Simulation summary

compound, symmetry, case, method, volume [Å³/atom], observed
AgNiY₂Mg, Cmmm, under biaxial strain of +1.5% in the (100) plane, BLYP, 23.6, -
Zn₂VGe, P4/mmm, -, DFT (PBEsol), 13.8, -
Sn₃HfO₈, P4̄m2, under an applied pressure of 8 GPa, DFT (PBE), 11.2, -
CuGd₂O₄, I4/mmm, -, DFT (PBEsol), 12.5, volume = 12.75 Å³/atom (diffraction)
ordered CdS₀.₅Se₀.₂₅Te₀.₂₅, P3m1, -, MACE-MPA-0 (machine-learned potential), 29.8, -
SnHfS₄, Cmmm, under biaxial strain of +1.5% in the (001) plane, DFT (PBEsol), 22.9, -
zinc-blende GaAs, -, -, DFT-LDA, 22.2, volume = 22.59 Å³/atom (diffraction)
ordered SbSBr₀.₂₅I₀.₇₅, Pm, +1% axial strain in the [001] direction, PBE+D3(BJ), 28.3, -